Simulation summary

* tetragonal LaAsTe (P4/nmm): HSE06 cell volume per atom 28.2 A^3/atom [experimental value: LaAsTe (Pnma): volume = 28.05 Å³/atom (153 K, diffraction)]
* Pd2Ga2Al (P-3m1): r²SCAN phonon-limited basal-plane resistivity at 300 K 8.456 μΩ-cm, 300 K lattice-scattering resistivity along c 11.09 μΩ-cm, e-ph coupling constant 0.273, mean free path l_e of conduction electrons at 300 K 16.59 nm
* hexagonal GdSH (P6₃/mmc): GGA-PBEsol hole effective mass m_h* harmonically averaged over directions 0.148 mₑ, shear modulus (VRH average) 71.51 GPa, VRH Young's modulus 171.7 GPa, elastic modulus C11 199.5 GPa, elastic modulus C12 52.00 GPa, elastic modulus C13 47.50 GPa
* orthorhombic Hf₃NbCN₃ (Pmm2): GGA-PBEsol resistivity ρ at 300 K 24.9 μΩ-cm
* trigonal barium lanthanum gold arsenide BaLaAu₂As₂ (P3̄m1): r²SCAN mean density of states in a window of roughly ±0.2 eV centred on E_F 0.417 states/eV per atom, Drude ħω_p (rms average over x, y and z) 2.577 eV, ħω_p,ab 3.143 eV, Drude ħω_p (c-axis component) 0.407 eV, direction-averaged ρλ 29.61 10⁻¹⁶ Ω m², ρλ perpendicular to the c-axis 20.05 10⁻¹⁶ Ω m²
* rhombohedral Al₇P₄As₃ (R3m): r²SCAN hole effective mass m_h* harmonically averaged over directions 0.333 mₑ
* triclinic Sn₂Pb₃GeTe₆ (P1): GGA-PBEsol ΔH_f -0.29 eV per atom
* tetragonal Ca₄PSbO (I4mm): mBEEF cell volume per atom 24.5 A^3/atom
* La2InTe (Cmcm): GGA-PBEsol (remark: without LO-TO splitting) highest-frequency Γ mode without LO–TO splitting 150 1/cm
* tetragonal WRu₃In₂ intermetallic (P4/mmm): GGA-PBEsol cell volume per atom 15.7 A^3/atom
* B1 aluminum nitride, uniaxial [111] strain of +1.6%: LDA calculated smallest direct gap 5.723 eV [experimental value: AlN (F-43m): smallest direct gap = 5.93 eV (film, spectroscopic ellipsometry)]
* tetragonal ZrTi₂Pd intermetallic (P4/mmm): GGA-PBEsol bulk modulus K 130 GPa
* orthorhombic Sc₃P₂Se (Immm), in the unit cell of Sc₃As₂Se: OFR2 mean density of states in a window of roughly ±0.2 eV centred on E_F 0.321 states/eV per atom
* rhombohedral lithium magnesium zinc nitride Li₂MgZnN₂ (R3m), +3% shear deformation between [112̄0] and [11̄00]: HSE06 calculated VBM–CBM gap 2.59 eV
* ScGeSe3 (Cmc21), +1% biaxial strain in the (010) plane: rVV10 cell volume per atom 25.1 A^3/atom
* rhombohedral copper molybdenum bromide Cu₂MoBr₆ (R3̄), +1.2% isotropic strain within the (0001) plane: rVV10 (remark: without LO-TO splitting) highest-frequency Γ mode without LO–TO splitting 211 1/cm
* HgZn3SeTe3 (R3m): vdW-DF2 lowest zone-center optical phonon frequency (negative if imaginary) 16.99 1/cm
* tetragonal LiZnPO₄ (lithium zinc phosphate) (I4̄): r2SCAN+rVV10 ΔH_f -2.35 eV per atom
* rhombohedral B₇P₂Bi₃Sb₂ (R3m): SCAN (remark: doubtful: it includes the strain energy of another functional's geometry) ΔH_f 0.50 eV per atom
* orthorhombic W₃Pt₆CoCu₂ intermetallic (Cmmm): EAM (force field) transverse elastic wave velocity in the polycrystal 1.634 km/s, θ_D^el 224.5 K
* orthorhombic calcium tin sulfide Ca₂SnS₄ (Pbam): HISS cell volume per atom 22.6 A^3/atom
* monoclinic Pb₅Se₄Te (C2/m): HISS calculated VBM–CBM gap 0.95 eV
* hexagonal scandium sulfide Sc₂S (P6₃mc): r2SCAN+SOC cell volume per atom 20.7 A^3/atom
* hexagonal hafnium niobium nitride HfNbN₂ (P6̄m2), (3+3) SL: r2SCAN+SOC mean density of states in a window of roughly ±0.4 eV centred on E_F 0.289 states/eV per atom
* orthorhombic AgAuCuSbS₄ (P222): MGGAC (remark: doubtful) conduction-band effective mass 0.82 mₑ
* LaWN2 (P4/mmm): GGA-PBEsol elastic modulus C13 100.9 GPa, elastic modulus C33 199.2 GPa, elastic modulus C44 94.38 GPa, Drude ħω_p (rms average over x, y and z) 5.595 eV, ħω_p,ab 6.183 eV, Drude ħω_p (c-axis component) 4.175 eV
* Na2LiInI4 (I4/mmm): r²SCAN ΔH_f -1.30 eV per atom
* rhombohedral strontium copper silver arsenide Sr₃CuAg₂As₃ (R32), -3% isotropic strain within the (101̄0) plane: PBEsol+D3(BJ) mean density of states in a window of roughly ±0.2 eV centred on E_F 0.176 states/eV per atom
* rhombohedral Au₂CuSn intermetallic (R3m), -0.5% isotropic strain within the (101̄0) plane: HSE06 cell volume per atom 19.1 A^3/atom
* orthorhombic magnesium lead tin sulfide Mg₂PbSnS₄ (Pmm2): LDA calculated smallest direct gap 0.925 eV
* orthorhombic MnO (manganese(II) oxide) (Cmc2₁), -2% isotropic strain within the (001) plane: HSE06 lattice parameter a 3.339 Å, b-axis length 5.612 Å, c-axis length 5.526 Å, crystallographic density D_x 4.551 g/cc, average nearest-neighbor distance 2.033 Å, shortest Mn nearest-neighbour distance 2.033 Å [experimental value: unstrained MnO (manganosite, Fm-3m): density = 5.4 g/cm³]
* tetragonal calcium palladium aluminum silicide CaPdAlSi₂ (I4̄m2): HSE06 cell volume per atom 17.6 A^3/atom